Simulation summary

NaAlGe(100) slab in P4/nmm, 4.2 Å thick by MS2 (remark: doubtful: it includes the strain energy of another functional's geometry) → surface energy 0.63 J/m2
AgAuPdSn(100) slab in Pmn2₁, 9.4 Å thick by AM05 → work function Φ 4.61 eV
chalcopyrite CuAlSe₂(110) slab, 10.0 Å thick by GGA-PBE → calculated minimum direct band gap 1.440 eV; vs lab value: bulk CuAlSe2 (I-42d): band gap 2.67 eV (295 K)
CuAu-ordered InGaP2 in P-4m2 by LAK (remark: doubtful: it includes the strain energy of another functional's geometry) → mixing enthalpy with respect to F4̄3m InP and F4̄3m GaP 30.95 meV per atom
TiSi₂O₆ in C222, Sn_Ti center, 1 out of 4 by GGA-PBEsol → lattice parameter a 5.186 Å, cell parameter along the b axis 9.478 Å, length of lattice vector c 5.853 Å, doped-site bond distance d_avg, averaged over the 4 nearest neighbours 1.922 Å, change in average atomic volume 0.644 %
HfWO₄ in I4̄m2 by GGA-PBE → DOS within ~0.2 eV of E_F 0.504 states/eV per atom
Zr₂GeSiO₈ in Imm2 by GGA-PBEsol → ρ 5.322 g/cm^3, average nearest-neighbour interatomic distance 1.859 Å, lattice parameter a 6.443 Å, cell parameter along the b axis 6.517 Å, length of lattice vector c 6.110 Å, mean bond length at the Zr site for 6-fold coordination 2.077 Å
Nb2W3S5Se5 in Cm, sheet, 2 layers by PBE+D3(BJ) (remark: doubtful) → Fermi-level density of states 0.309 states/eV per atom
Ga₂AlAs₃ in Pm by HSE06@PBE → calculated band-gap energy 1.66 eV
SrTaNO2 in C2/m, neutral O vacancy (site 4 of 4), 40-atom cell, from the pure elements by r²SCAN (remark: doubtful: it includes the strain energy of another functional's geometry) → energy of formation 6.31 eV
LuLaPt₂Bi₂ in R3m, La_Pt⁰ center (next to 4 Bi, 1 La and 3 Lu), simulation box of 24 atoms by GGA-PBE → DOS within ~0.4 eV of E_F 0.354 states/eV per atom
InSbTe₃ in P1̄ by LDA (remark: doubtful) → DOS within ~0.4 eV of E_F 0.290 states/eV per atom
BiSbTe₃ in P2/m, 2D form, 1-layer slab by PET-OMat-S+D3(BJ) (machine-learned potential) → cleavage energy E_cl 0.39 J/m2
Li₂S₃ in Cmc2₁ by GGA-PBEsol → calculated band-gap energy 1.37 eV
chalcopyrite MgSiN₂(110) slab, 14.7 Å thick by GGA-PBEsol → average nearest-neighbour interatomic distance 1.813 Å, slab thickness between the outermost nuclei 13.43 Å, shortest nearest-neighbor distance 1.642 Å
GeSiO₄ in Cmmm by r2SCAN+D3(BJ)-ATM → cell volume per atom 8.5 Å³ per atom